Task: estimate the Stillinger-Weber (force field) result for CdZnSSe in P3m1.
Answer: volume 23.6 Å³/atom

Q: What does PBEsol give for NbW in Cmmm (on the lattice of VW)?
A: The lowest optical phonon at the zone centre (negative if imaginary) is 204.2 cm⁻¹.

Task: estimate the PET-OMat-S (machine-learned potential) result for delta-molybdenum mononitride in P63mc (+2% biaxial strain in the (0001) plane).
Answer: volume 10.4 Å³/atom
Experimentally, unstrained MoN (P63mc) has a volume of 10.01 Å³/atom (diffraction).

Task: estimate the SevenNet-l3i5+D3(BJ) (machine-learned potential) result for CaHBr in P4/nmm (remark: without LO-TO splitting).
Answer: top optical phonon 1172 cm-1